trigonal InGa3S4 (space group P3m1, no. 156), +2% biaxial strain in the (0001) plane, other dimensions held / r2SCAN+rVV10 / orientationally averaged effective hole mass (harmonic average): 0.448 m_e / strain energy: 7.582 meV per atom / average of the two in-plane principal stresses (tension taken as positive): 2.713 GPa
ZrSSe, freestanding sheet / HSEsol / calculated energy band gap: 1.3 eV
CaFe2P2 (space group I4/mmm) / PBE+D2 (remark: doubtful: it includes the strain energy of another functional's geometry) / formation energy per atom: -0.9 eV per atom
orthorhombic Pt5PdGe2Si (space group Amm2, no. 38), +3% uniaxial strain along [010], other dimensions held / r²SCAN / mean nearest-neighbour distance: 2.502 angstrom / shortest Pt nearest-neighbour distance: 2.468 angstrom / longest center-to-vertex distance in the Pt coordination polyhedron: 3.004 angstrom
trigonal SrAlSiH (space group P3m1, no. 156) / optB88-vdW / formation energy per atom: -0.5 eV per atom
tin monoselenide, freestanding sheet, on the lattice of GeSe / PBEsol / ionization potential: 4.1 eV
tetragonal PTO / PET-MAD-S 1.6 (machine-learned potential) (remark: without LO-TO splitting) / maximum zone-center phonon frequency (no LO-TO splitting): 703 cm-1; vs measured: highest zone-centre phonon 626.8 cm⁻¹ (tetragonal perovskite, ceramic, 300 K, unpolarised Raman)
trigonal Sn2Pt2S7Se (space group P3m1, no. 156) / SCAN (remark: doubtful: it includes the strain energy of another functional's geometry) / formation energy per atom: -0.5 eV per atom
rhombohedral V3S2 (space group R32, no. 155) / PBE / resistivity–mean free path product in the basal plane: 20.41 10⁻¹⁶ Ω m² / ρλ product along [001]: 8.619 10⁻¹⁶ Ω m² / Poisson's ratio ν_H in the Hill approximation: 0.383 / aggregate compressional wave velocity V_P: 6.309 km/s / isotropic aggregate V_S: 2.747 km/s / θ_D from elastic constants: 379.9 K
rhombohedral RhCu2Al2 (space group R3m, no. 160) / SevenNet-l3i5 (machine-learned potential) / Voigt–Reuss–Hill shear modulus: 48.69 GPa / polycrystalline Young's modulus (Hill): 131.6 GPa / elastic tensor component C11: 209.9 GPa / elastic tensor component C12: 111.5 GPa / elastic tensor component C13: 109.8 GPa / elastic tensor component C33: 253.9 GPa
W2GeSi3 (space group P2/m), +1.12% shear strain between [001] and [010] / PET-OMat-S (machine-learned potential) / strain energy: 0.622 meV per atom / shear component of the stress tensor: 1.265 GPa
orthorhombic TaCrN2 (space group Imm2, no. 44) / PBEsol / formation energy per atom: -1.0 eV per atom
trigonal Co2NiSi6 (space group P-3m1, no. 164), at 6 GPa / LDA / DOS near E_F (about ±0.2 eV): 0.210 states/eV per atom
cubic Li3NbS4 (space group P-43m, no. 215) / PBEsol / lowest q = 0 optical phonon frequency ν_opt (minus sign if imaginary): 86.09 cm-1
hexagonal TlGeN2 (space group P6_3/mmc, no. 194), at 6 GPa / PBEsol / change in cell volume: -8.182 %
rhombohedral CrVO3 (space group R32, no. 155) / MACE-MPA-0 (machine-learned potential) / Voigt–Reuss–Hill shear modulus: 77.60 GPa / polycrystalline Young's modulus (Hill): 206.7 GPa / Poisson's ratio ν_H in the Hill approximation: 0.332 / aggregate compressional wave velocity V_P: 8.029 km/s / isotropic aggregate V_S: 4.028 km/s / θ_D from elastic constants: 614.6 K
CaF2-type nickel disilicide, +2.4% uniaxial strain along [001] / PBE / DOS near E_F (about ±0.2 eV): 0.304 states/eV per atom / mean carrier speed at the Fermi energy: 6.781 10⁵ m/s / strain energy: 1.890 meV per atom / σ (uniaxial, tension positive): 1.905 GPa
monoclinic Si8C5Ge3 (space group Cm, no. 8), -1.2% uniaxial strain along [001] / PET-OMat-S (machine-learned potential) / strain energy: 1.318 meV per atom / σ (uniaxial, tension positive): -2.556 GPa
monoclinic Hg6STe5 (space group Cm, no. 8) / PBE / average distance from the Hg site to its 4 nearest neighbors: 2.841 angstrom
monoclinic TaVO5 (space group P2/m, no. 10) / r²SCAN / average distance from the V site to its 6 nearest neighbors: 1.898 angstrom
hexagonal VW2N3 (space group P-6m2, no. 187) / PBE / lowest q = 0 optical phonon frequency ν_opt (minus sign if imaginary): 100.6 cm-1
CsCl-type sodium bromide / MACE-MPA-0 (machine-learned potential) / relative energy (rocksalt phase = 0): 151.4 meV per atom
YInAlN3 (space group P21) / HSE06@PBE / calculated direct gap E_g,dir: 3.181 eV
L10 NiFe (space group P4/mmm, no. 123), started as P4/mmm / PET-OMat-S (machine-learned potential) / atomic volume: 11 A^3/atom; vs measured: volume 11.49 Å³/atom (diffraction)
monoclinic double perovskite barium neodymium niobate (space group C2/m, no. 12) / PBEsol / atomic volume: 15 A^3/atom; vs measured: volume 15.69 Å³/atom (diffraction)
tetragonal Pb2SSe (space group P4/mmm, no. 123), -2% uniaxial strain along [001] / MACE-MPA-0 (machine-learned potential) (remark: without LO-TO splitting) / maximum zone-center phonon frequency (no LO-TO splitting): 105 cm-1
hexagonal TaW3S8 (space group P-6m2, no. 187) / GFN1-xTB (tight binding) / atomic volume: 17 A^3/atom
tetragonal SnSrTi2O6 (space group P4/mmm, no. 123) / MACE-MPA-0 (machine-learned potential) / elastic tensor component C44: 85.92 GPa / Poisson's ratio ν_H in the Hill approximation: 0.281 / aggregate compressional wave velocity V_P: 7.486 km/s / isotropic aggregate V_S: 4.130 km/s / θ_D from elastic constants: 594.0 K
rhombohedral ScB2N3 (space group R32, no. 155) / rVV10 / formation energy per atom: -0.9 eV per atom
trigonal InGaAlSb3 (space group P3m1, no. 156) / PET-MAD-S 1.6 (machine-learned potential) / lowest q = 0 optical phonon frequency ν_opt (minus sign if imaginary): 25.30 cm-1
cubic Hf3TiO8 (space group P-43m, no. 215) / PBE / atomic volume: 11 A^3/atom
trigonal YIn2N3 (space group P-3m1, no. 164) / PBEsol0 / calculated direct gap E_g,dir: 2.394 eV